Calculated properties

Ga1 Mn1 Ni1 Pt1 in F4̄3m
functional: PET-OMat-S (machine-learned potential)
lowest zone-center optical phonon frequency (negative if imaginary): 103.9 cm^-1

Cr1 K1 O2 in C2/m
functional: PET-OMat-S (machine-learned potential)
volume per atom: 12.7 A^3/atom
lab value: Cr1 K1 O2 (R-3m): volume = 11.97 Å³/atom (diffraction)